First-principles data

## tetragonal Ti2CN (110) surface (space group P4/mmm, tetragonal), thickness t = 10.7 Å
PW91 results
work function: 3.4 eV

## SnPtSSe3 (space group C2/m), sheet, 1 layer
rev-vdW-DF2 results
calculated smallest direct gap: 1.163 eV

## orthorhombic GaTeCl (space group Pnnm, orthorhombic), two-dimensional structure, 1 ML
HSE06+D3(BJ)-ATM results
ionization potential: 7.1 eV

## Ti4Ru5Ni (space group P4/mmm), Fe substituting for Ru (next to 4 Ni, 6 Ru and 4 Ti), 5% Fe
GGA-PBEsol results
density of states within about 0.4 eV of the Fermi level: 0.723 states/eV per atom
spin polarisation near the Fermi level: -18.54 %
net spin moment of the cell: 7.257 μB
largest spin moment on one atom: 2.377 μB

## Cs2O (space group R-3m), neutral Cs vacancy, 36-atom cell
GGA-PBE results
calculated widest gap near the Fermi level: 0.635 eV
calculated gap between filled and empty levels: 0.000 eV
experimental value: Cs2O (R-3m): band gap = 2.0 eV (n-type)

## trigonal TaWS2Se2 (space group P3m1, trigonal), Nb_Ta center, substituted fraction x = 1/4
PBE+D3(BJ) results
density of states within about 0.4 eV of the Fermi level: 0.359 states/eV per atom

## triclinic HfTi5N6 (space group P-1, triclinic), C_N center (next to 2 Hf and 4 Ti), substituted fraction x = 1/12
GGA-PBEsol results
substitution energy: 1.8 eV

## rhombohedral GaAl3PAs3 (11-20) surface (space group R3m, rhombohedral), thickness t = 6.0 Å
GGA-PBE results
surface energy: 0.7 J/m2

## hexagonal La3CuGeSe7 (space group P6_3, hexagonal), neutral Ge_Se center (site 1 of 3), 24-atom supercell, elemental reference states
MACE-MPA-0 (machine-learned potential) results
formation energy: 2.5 eV

## hexagonal Ti3Co3Ge2Si (space group P-62m, hexagonal)
MACE-MPA-0 (machine-learned potential) results
bulk modulus: 182 GPa

## orthorhombic Sn2S3Se (space group Pmn2_1, orthorhombic), two-dimensional structure, 1 ML
PBE+D3(BJ) results
cleavage energy: 0.3 J/m2

## Nb2InC MAX phase (space group P63/mmc)
r²SCAN results
lattice constant a: 3.182 Å
lattice constant c: 14.45 Å
experimental value: a = 3.172, c = 14.37 Å (powder)

## GePtS2Se2, Cl substituting for Se in a sheet, 1 in 12
GGA-PBEsol results
lattice constant a: 3.526 Å
lattice constant b: 6.138 Å
height between the outermost atoms: 2.962 Å
mean distance from the doped site to its 3 nearest neighbours: 2.565 Å
change in area per atom: -0.334 %

## triclinic Ga6As3PSb2 (space group P1, triclinic)
GGA-PBE results
remark: doubtful: it includes the strain energy of another functional's geometry
formation energy: -0.3 eV/atom

## monoclinic TiMoSi4 (001) surface (space group P2/c, monoclinic), thickness t = 11.8 Å
r²SCAN results
density of states within about 0.2 eV of the Fermi level: 0.429 states/eV per atom

## monoclinic Y6TaNbO14 (space group C2/m, monoclinic)
MACE-MPA-0 (machine-learned potential) results
remark: doubtful: the cell and its end members may not have kept one structure
energy of mixing from Y3TaO7 and Y3NbO7 in the Cmcm structure: -0.808 meV/atom

## orthorhombic NaAgSc2TeSe3 (space group Pmmm, orthorhombic)
r²SCAN results
formation energy: -1.3 eV/atom

## In3GaSe4 (space group P3m1), neutral Se vacancy (site 2 of 4), 32-atom cell, from the pure elements
PBE+D3(BJ) results
remark: doubtful
formation energy: 2.2 eV

## trigonal Ga2AlN3 (11-20) surface (space group P3m1, trigonal), thickness t = 6.4 Å
GGA-PBE results
mean distance to the nearest neighbour: 1.872 Å
distance between the film's outermost nuclei: 4.919 Å
shortest distance between two atoms: 1.806 Å

## monoclinic HfZrTi2Si8 (space group Cm, monoclinic), As_Si center (site 5 of 6), substituted fraction x = 1/16
GGA-PBE results
lattice constant a: 7.255 Å
lattice constant b: 7.251 Å
lattice constant c: 7.364 Å
mean distance from the doped site to its 6 nearest neighbours: 2.595 Å
change in volume per atom: 1.054 %

## cubic SiSn (110) surface (space group F-43m, cubic), H-passivated thin film, t = 4.3 Å
SevenNet-l3i5 (machine-learned potential) results
surface energy relative to the bulk and H2 molecules: 0.490 J/m²

## trigonal Ba2OS (11-20) surface (space group P3m1, trigonal), thickness t = 4.6 Å
GGA-PBE results
ionization potential: 3.8 eV

## orthorhombic CrTiHfN3 (010) surface (space group Imm2, orthorhombic), thickness t = 4.3 Å
HSE03 results
remark: doubtful: this k-mesh is coarse for a metal
work function: 2.8 eV

## B2 CoFe (110) surface (space group Pm-3m, cubic), thickness t = 9.9 Å
r²SCAN results
magnetic moment: 2.4 μB/atom